crystal	symmetry	system	functional	volume [Å³/atom]	experiment
Ca₃Zn₅S₅Se₃	P3m1	-	PBEsol	24.1	-
frankdicksonite (BaF₂)	-	(110) biaxial strain, ε = -0.8%	r²SCAN	19.6	unstrained BaF2 (Fm-3m): volume = 19.86 Å³/atom (diffraction)
Ir4Ga3Ge	P4/mmm	-	r2SCAN-L	14.3	-
Sr₂Au₃Si	Pmm2	-	r²SCAN	24.8	-
BaCaS₂	R-3m	(0001) biaxial strain, ε = +0.8%	PET-MAD-S 1.6 (machine-learned potential)	28.2	-
hexagonal K₃Sb	-	-	PET-OMat-S (machine-learned potential)	44.2	volume = 42.02 Å³/atom (diffraction)
V6PtGa	Pm-3	-	HSE06	13.4	-
RbBaSb	F-43m	-	PET-OMAD-S (machine-learned potential)	47.5	-